[r2SCAN+U] Mg14CoVO16 (P4/mmm): quadrupole coupling size (V) = 1.11 MHz, highest NQR line (V) = 0.237 MHz
[r2SCAN meta-GGA] SrIn4Ga2 (Cmmm): quadrupole coupling size (Ga) = 5.35 MHz, highest NQR line (Ga) = 2.92 MHz
[r2SCAN+rVV10] KZn2TlSb2 (P-3m1): quadrupole coupling size (Sb) = 51.2 MHz, highest NQR line (Sb) = 15.3 MHz
[r2SCAN+rVV10] Cs2HgH2Br6 (C2/m): quadrupole coupling size (H) = 0.116 MHz, highest NQR line (H) = 0.088 MHz
[r2SCAN+rVV10] BaMg2P2 (Fddd): quadrupole coupling size (Mg) = 3.17 MHz, highest NQR line (Mg) = 0.872 MHz, field gradient Vzz (P) = -1.07 ×10²¹ V/m², field gradient's asymmetry (P) = 0.68
[r2SCAN meta-GGA] ScCu2Zn4 (I4/mmm): quadrupole coupling size (Cu) = 17.7 MHz, highest NQR line (Cu) = 8.84 MHz, field gradient Vzz (Zn) = 2.65 ×10²¹ V/m², field gradient's asymmetry (Zn) = 0.62, quadrupole coupling size (Zn) = 7.81 MHz, highest NQR line (Zn) = 2.20 MHz
[r2SCAN meta-GGA] Sr2Ni9Ga (Cmmm): quadrupole coupling size (Ga) = 36.7 MHz, highest NQR line (Ga) = 19.4 MHz
[r2SCAN meta-GGA] Ca10AlTi8NbSi10O50 (P-1): quadrupole coupling size (Nb) = 184 MHz, highest NQR line (Nb) = 30.6 MHz
[r2SCAN meta-GGA] Pd5GaAl2 (Pbam): quadrupole coupling size (Al) = 4.13 MHz, highest NQR line (Al) = 1.24 MHz
[r2SCAN+rVV10] KBrF (I4/mmm): quadrupole coupling size (Br) = 730 MHz, highest NQR line (Br) = 365 MHz, field gradient Vzz (F) = 4.41 ×10²¹ V/m², field gradient's asymmetry (F) = 0.00
[r2SCAN meta-GGA] Na2Sr(CO3)2 (R-3): quadrupole coupling size (Sr) = 60.9 MHz, highest NQR line (Sr) = 10.2 MHz, field gradient Vzz (C) = 3.19 ×10²¹ V/m², field gradient's asymmetry (C) = 0.00, field gradient Vzz (O) = 12.3 ×10²¹ V/m², field gradient's asymmetry (O) = 1
[r2SCAN meta-GGA] BaSrIn4 (P-6m2): quadrupole coupling size (Sr) = 4.38 MHz, highest NQR line (Sr) = 0.729 MHz
[r2SCAN meta-GGA] Ba3LaIrO6 (R-3c): quadrupole coupling size (La) = 195 MHz, highest NQR line (La) = 41.8 MHz, field gradient Vzz (O) = 9.19 ×10²¹ V/m², field gradient's asymmetry (O) = 0.17, quadrupole coupling size (O) = 5.69 MHz, highest NQR line (O) = 1.70 MHz
[r2SCAN meta-GGA] Hf2ZrMo (P4/mmm): quadrupole coupling size (Zr) = 9.06 MHz, highest NQR line (Zr) = 2.72 MHz, field gradient Vzz (Mo) = 6.31 ×10²¹ V/m², field gradient's asymmetry (Mo) = 0.00, quadrupole coupling size (Mo) = 3.36 MHz, highest NQR line (Mo) = 1.01 MHz
[r2SCAN meta-GGA] barite (barium sulfate): quadrupole coupling size (S) = 1.39 MHz, highest NQR line (S) = 0.765 MHz [experiment: quadrupole coupling = 1.76 MHz (for S, for ³³S, by solid-state NMR)]
[r2SCAN meta-GGA] SrCa2Au2 (P4/mbm): quadrupole coupling size (Ca) = 1.85 MHz, highest NQR line (Ca) = 0.390 MHz